Calculated properties

PBE gives ScAlN<sub>2</sub> (110) [No. 123] (t<sub>film</sub> = 8.5 Å) an E<sub>vac</sub> − E<sub>CBM</sub> of 2.18 eV. optB88-vdW gives a neutral vacant palladium site (Va<sub>Pd</sub>) in pyrite-type palladium diselenide (palladium-rich, 24 atoms/cell) (remark: doubtful: it includes the strain energy of another functional's geometry) a defect formation energy of 0.31 eV. PBE gives B1 lanthanum antimonide (001) (t<sub>film</sub> = 6.5 Å) a calculated band gap of 0.00 eV. Measurements on bulk LaSb (NaCl type, Fm-3m) find a band gap of 0 eV (a metal, no gap). PBEsol gives a (110)-oriented film of ScAg (approximately 10 Å thick, with Mg on the outermost Sc sites) an electronic density of states near the Fermi level (within about 0.2 eV) of 0.609 states/eV per atom. LDA predicts that the (10-10) surface of W2Mo [P-3m1] (7.7 Å film) (remark: doubtful: it includes the strain energy of another functional's geometry) has a surface energy γ of 4.09 J/m^2. r²SCAN predicts that FeB-type titanium monosilicide [No. 62] has a lattice parameter a of 6.512 Å, a b-axis lattice constant of 3.635 Å and a c lattice constant of 4.992 Å. In experiments on it, a = 6.55, b = 3.64, c = 4.99 Å (published cell of synthetic TiSi, on the paper's own axes). PBEsol gives a neutral interstitial oxygen atom (O<sub>i</sub>) in Mg<sub>3</sub>Zn<sub>5</sub>S<sub>4</sub>Se<sub>4</sub> [No. 6] (32-atom supercell) a largest atomic shift in the host crystal of 0.643 Å. AM05 gives TaMo2CrN4 [P-6m2] an electronic density of states near the Fermi level (within about 0.4 eV) of 0.462 states/eV per atom. PET-MAD-S 1.6 (machine-learned potential) predicts that In2GaAlSb4 [I-42m] has a bulk elastic modulus of 45 GPa. PBE gives PbSi<sub>5</sub>C<sub>6</sub> (10-10) [No. 157] (t<sub>film</sub> = 14.4 Å) an average distance from each atom to its closest neighbor of 1.886 Å, a height difference between the highest and lowest nuclei in the film of 13.42 Å and a shortest interatomic distance of 1.766 Å. PBE gives iron on the titanium site (Fe<sub>Ti</sub>) in strontium titanate (SrTiO<sub>3</sub>) [No. 160] (1 of 7 replaced) (remark: doubtful) a total magnetic moment per cell of 4 μB and a maximum atom-resolved spin moment of 2.936 μB. r2SCAN+rVV10 predicts that ScTaRu<sub>2</sub>Si<sub>2</sub> (100) [No. 31] (t<sub>film</sub> = 6.0 Å) has an electron work function of 4.48 eV. r²SCAN gives cadmium on the indium site (Cd<sub>In</sub>) (site 1 of 2) in MgIn<sub>3</sub> [No. 139] (1 of 27 replaced) an electronic density of states near the Fermi level (within about 0.4 eV) of 0.418 states/eV per atom. HSE03 gives Al5P2As3 [Cm] a calculated band gap of 1.93 eV. PBEsol gives Si<sub>5</sub>C<sub>3</sub> [No. 215] (remark: doubtful) a ΔE<sub>mix</sub> vs. Fd-3m C and Fd-3m Si of 170.4 meV atom⁻¹. PBEsol gives neutral antisite silicon on the germanium sublattice (Si<sub>Ge</sub>) (site 2 of 2) in Ge<sub>2</sub>SiN<sub>4</sub> [No. 9] (28-atom supercell, elemental reference states) a defect formation energy of -2.25 eV.